First-principles data

Formula	Space group	Functional	Magnetic moment per atom [μB/atom]	measured
LiRhF6	R-3	r2SCAN	0.00	-
Rb5NpO5	C2/m	r2SCAN+rVV10	0.00	-
orthorhombic perovskite NaNiF3	-	r2SCAN+U	0.00	NaNiF3 (phase not stated): saturation moment per atom = 0.0118 μB (in a saturating field, 77 K, weak ferromagnetic moment of canted antiferromagnet)
Mg2FeO4	Cmmm	r2SCAN+U	0.00	-
Ag3Hf2F14	P-1	r2SCAN	0.00	-
Pt3CrO8	P6_3mc	r2SCAN	0.17	-
AgCrSe2	R3m	r2SCAN	0.00	saturation moment per atom = 0.7 μB (hexagonal delafossite-type, polar R3m, single crystal, in a saturating field, pulsed-field magnetization)
La2CoFeO6	R-3	r2SCAN+U	0.50	-